Simulation summary

With r²SCAN, we obtain for H-type La<sub>2</sub>O<sub>7</sub>Si<sub>2</sub> in P-1, no. 2 (uniaxial [010] strain of -0.8%) a length of lattice vector a of 6.828 Å, a length of lattice vector b of 6.820 Å, a unit-cell edge length c of 12.54 Å, a density of 5.119 g/cm3, an average nearest-neighbor distance of 1.764 Å and a minimum first-shell distance around O of 1.598 Å. In the lab, La2O7Si2 (P-1) shows a = 6.811, b = 6.866, c = 12.502 Å (single crystal, single-crystal diffraction, on the paper's own axes). In the lab, unstrained La2O7Si2 (monoclinic, P21/c) shows a density of 4.85 g/cm³. With r²SCAN, we obtain for Co<sub>5</sub>Ta<sub>3</sub> in Cmmm, no. 65 (at 8 gigapascals) a length of lattice vector a of 6.794 Å, a length of lattice vector b of 7.709 Å, a unit-cell edge length c of 3.828 Å, a density of 13.87 g/cm3, an average nearest-neighbor distance of 2.492 Å and a minimum first-shell distance around Ta of 2.448 Å.